Computed values

Task: estimate the r2SCAN+rVV10 result for BaAg2As2 (space group I4/mmm).
Answer: volume 23.1 Å3/atom
Experimentally, it has a volume of 23.02 Å³/atom (295 K, diffraction).

Task: estimate the r2SCAN result for trigonal Al2Li3Rh (space group P-3m1, No. 164).
Answer: volume 14.5 Å3/atom

Task: estimate the r2SCAN+rVV10 result for cubic AsCa3Cl3 (space group Pm-3m, No. 221).
Answer: volume 26.7 Å3/atom

Task: estimate the r2SCAN+rVV10 result for trigonal Cl6H6O2Sn (space group P321, No. 150).
Answer: volume 16.1 Å3/atom